Simulation summary

| crystal | space group | system | theory | remark | result | experiment |
|---|---|---|---|---|---|---|
| TaZrN2 | P-6 | - | PET-MAD-S 1.6 (machine-learned potential) | without LO-TO splitting | top zone-centre optical mode 709 cm-1 | - |
| SnO | - | two-dimensional structure | LDA | - | conduction band minimum below the vacuum level 2.79 eV | - |
| antifluorite Rb2S | Fm-3m | - | GW (G₀W₀@PBE) | - | calculated band gap E_g 3.63 eV | - |
| Cd2ZnS3 | Imm2 | - | r2SCAN+D4 | - | V/N 23.0 Å^3/atom | - |
| CoVO4 | Cmmm | - | PBEsol | - | theoretical density 5.358 g/cc; mean distance to the closest neighbouring atom 1.860 Å; lattice parameter a 6.160 Å; b-axis length 6.236 Å; c 2.805 Å; mean distance d_avg of the 6 nearest atoms from the Co site 1.855 Å | - |
| LaGe2TaO6 | P4/mmm | - | PBEsol | - | electronic density of states near the Fermi level (within about 0.2 eV) 0.297 states/eV per atom | - |
| ordered AlAs0.5Sb0.5 | P-4m2 | - | r²SCAN | - | calculated band gap E_g 1.05 eV | - |
| SbSBr | Pnma | +2% biaxial strain in the (010) plane, other dimensions held | PBE+D3(BJ) | - | hole conductivity effective mass (directional harmonic mean) 0.790 mₑ; ΔE vs. the undeformed cell 2.536 meV per atom; average in-plane normal stress (+ tensile, − compressive) 0.785 GPa | - |
| FeNiCl4 | Cmmm | - | r²SCAN | - | V/N 19.8 Å^3/atom | - |
| alpha-NaAlO2 | R-3m | -2.4% biaxial strain in the (0001) plane | PBE | - | V/N 9.4 Å^3/atom | - |
| PdNiSi2 | P4mm | - | PET-OMat-S (machine-learned potential) | - | C44 85.97 GPa | - |
| TaPtTe4 | C2/m | - | PBE+D3(BJ) | - | theoretical density 9.400 g/cc; mean distance to the closest neighbouring atom 2.736 Å; lattice parameter a 13.51 Å; b-axis length 3.828 Å; c 6.942 Å; angle β between the conventional lattice vectors a and c 119.3 deg | - |
| BP | Fmm2 | - | LDA | without LO-TO splitting | top zone-centre optical mode 983 cm-1 | BP (zinc blende, F-43m): highest zone-centre phonon 794 cm⁻¹ (300 K, Raman scattering) |
| Nb2TiMoO8 | Cm | - | PBEsol | not the ground state | net magnetization 0.10 μB/atom | - |
| CdZn2P2 | P-42m | - | PBEsol | - | lattice parameter a 5.752 Å; c 5.877 Å; theoretical density 5.211 g/cc; mean distance to the closest neighbouring atom 2.477 Å | - |
| SrZn2Ga2 | P4/nmm | - | PBE | - | theoretical density 5.684 g/cc; mean distance to the closest neighbouring atom 2.744 Å; lattice parameter a 4.359 Å; c 11.00 Å; mean distance d_avg of the 16 nearest atoms from the Sr site 3.424 Å | - |